Simulation summary

r2SCAN+rVV10 gives Pd2Si2Y (112) (space group I4/mmm, No. 139) a work function of 4.41 eV. PBEsol predicts that C3N2Ti8 (space group C2/m, No. 12) has an energy of formation of -1.15 eV per atom. r2SCAN gives Co3FeGa4 (space group P4/mmm, No. 123) a density of 8.88 g/cm³, an energy above competing phases of 81 meV/atom, a cohesive energy of 3.91 eV/atom and a states at Fermi level of 0.24 per eV per atom. r2SCAN+rVV10 gives BiP5 (space group P2_1/m, No. 11) (remark: with spin-orbit coupling) an energy above competing phases of 68 meV/atom. r2SCAN gives Ba2CaIrO6 (space group Fm-3m, No. 225) a volume of 14.7 Å³ per atom. Experiment gives it a volume of 14.63 Å³/atom (298 K, diffraction). a search for surface states (r2SCAN) predicts that kesterite-type Ag2GeS4Zn (face: (1 1 0)) has a calculated part of the gap that surface states fill of 0.00 eV, a calculated reach of filled surface states into the gap of 0.00 eV and a calculated reach of empty surface states into the gap of 0.00 eV. r2SCAN predicts that As2Ba2O2Zn3 (116) (space group I4/mmm, No. 139) has a surface energy of 0.72 J/m². HSE06 predicts that ferroelectric LiNbO3 (space group R3c) has a calculated band gap of 5.04 eV. When it is measured, the optical gap is 3.78 eV (ferroelectric, direct, optical absorption).